* ordered ZnSe0.5Te0.5 (space group P-6m2): MACE-MPA-0 (machine-learned potential) shear modulus (VRH average) 8.58 GPa, E_Hill 24.59 GPa, C11 73.60 GPa, C12 58.53 GPa, C13 45.71 GPa, C33 116.2 GPa
* CdSc2Te4 (space group I-4), -1.5% uniaxial strain along [001]: DFT (PBE) E_strained − E_unstrained 0.338 meV atom⁻¹, tension-positive uniaxial stress -0.162 GPa
* AgAlSSe (space group R3m): DFT-LDA lattice parameter a 4.003 angstrom, lattice constant c 19.22 angstrom, density ρ 4.594 g cm⁻³, average distance from each atom to its closest neighbor 2.299 angstrom
* ZrSn2PtSe8 (space group C2/m): DFT (PBEsol) cell volume per atom 25.2 Å^3/atom
* Be2ZnCl6 (space group C222): DFT (PBEsol) CBM effective mass 0.63 mₑ
* ScCoSi (space group Pnma): MACE-MPA-0 (machine-learned potential) cell volume per atom 14.6 Å^3/atom
* TaNb3VN5 (space group Cm), -3.6% biaxial strain in the (001) plane: PET-OMat-S (machine-learned potential) cell volume per atom 10.1 Å^3/atom
* Fe2SSe, sheet: DFT (PBEsol) (remark: doubtful: the k-mesh, or the interpolation on it, may be too coarse) WF 4.50 eV
* Cs2NaNi3F12 (space group C2/m): r2SCAN meta-GGA largest on-site spin moment 0.920 Bohr magnetons
* CuTe (space group F-43m): r2SCAN meta-GGA formation energy per atom -0.06 eV/atom [observed: CuTe (Pmmn): formation enthalpy -6 kcal/mol, or -0.13 eV/atom (298 K)]
* LaVSe4 (space group P-6m2): HSE06 hybrid DFT theoretical bandgap energy 0.00 eV
* HfTiNbN3 (space group P-3m1), P-3m1 order with 33% unlike pairs: PET-OMat-S (machine-learned potential) shear modulus (VRH average) 131.8 GPa, E_Hill 339.9 GPa, maximum zone-centre phonon frequency ω_max of the modelled cell 543.9 cm⁻¹, total energy with respect to the P3m1-ordered phase -0.105 meV atom⁻¹, VRH Poisson's ratio 0.289, vL (polycrystal) 6.929 km s⁻¹
* ferroelectric orthorhombic HfO2: PET-MAD-S 1.6 (machine-learned potential) cell volume per atom 11.1 Å^3/atom [observed: HfO2 (P21/c): volume 11.53 Å³/atom (diffraction)]
* RuCo (space group Cm), -1.5% uniaxial strain along [001]: DFT (PBE) theoretical bandgap energy 0.00 eV
* W2NbAl9 (space group P-1): MACE-MPA-0 (machine-learned potential) (remark: doubtful; without LO-TO splitting) highest phonon wavenumber at q = 0 (without LO–TO splitting) 373 cm⁻¹
* ordered In0.5Ga0.5S0.5Te0.5 (space group Pmn21), +1.5% uniaxial strain along [100]: RPBE CBM effective mass 0.25 mₑ
* NbOCl3 (space group P42/mnm), -3.6% biaxial strain in the (001) plane, other dimensions held: rev-vdW-DF2 theoretical direct band gap 2.428 eV
* ZrC (space group P63mc): RPBE theoretical bandgap energy 0.00 eV
* Hf2ZrGeO8 (space group Pmm2): rSCAN (remark: doubtful: it includes the strain energy of another functional's geometry) formation energy per atom -3.20 eV/atom
* ScInN2 (space group R-3m), -2.4% biaxial strain in the (0001) plane: mBJ theoretical direct band gap 3.627 eV
* Ti4O5 (space group I4/m): DFT-LDA D(E) averaged from about 0.2 eV below to about 0.2 eV above EF 0.445 states/eV per atom
* scheelite LaNbO4, +2% biaxial strain in the (001) plane: DFT (PBEsol) (remark: doubtful) CBM effective mass 3.21 mₑ
* LaFe3O6 (space group P3m1): DFT (PBEsol) (remark: not the ground state) spin polarization near the Fermi level 5.71 %, largest on-site spin moment 3.759 Bohr magnetons
* hexagonal WO3 (space group P6/mmm): DFT (PBE) theoretical bandgap energy 0.62 eV [observed: WO3 (hexagonal, P6/mmm): optical gap 3.17 eV (nanostructure, hydrothermal nanosheet film grown with 20% ethanol, UV-Vis Tauc plot)]
* VSiC2 (space group P3m1), on the lattice of NbSiC2: DFT (PBEsol) (remark: doubtful) total magnetic moment per atom 0.09 μB/atom
* BaCaHf2O6 (space group Pmm2), at 4 GPa: DFT (PBEsol) longest Ba–neighbour distance in the first coordination sphere 2.998 angstrom, relative volume variation -2.308 %
* Ge6Si5C (space group P3m1): PET-MAD-S 1.6 (machine-learned potential) formation energy per atom 0.24 eV/atom
* AlNbO4 (space group P21/c): HSE06@PBE theoretical direct band gap 4.236 eV
* YLuZr2O7 (space group Imma): DFT (PBEsol) formation energy per atom -3.51 eV/atom
* Co2PBr (space group P-6m2), -0.5% biaxial strain in the (0001) plane: DFT (PBE) Fermi velocity averaged over the Fermi surface 2.089 10⁵ m/s, E_strained − E_unstrained 0.518 meV atom⁻¹, mean in-plane stress σ∥ (positive = tensile) -1.123 GPa
* Sr2HfTiO6 (space group Amm2), -0.8% biaxial strain in the (001) plane: DFT (PBEsol) (remark: doubtful) CBM effective mass 2.24 mₑ
* AlSbO4 (space group P3121), at 6 GPa: PET-MAD-S 1.6 (machine-learned potential) cell volume per atom 12.9 Å^3/atom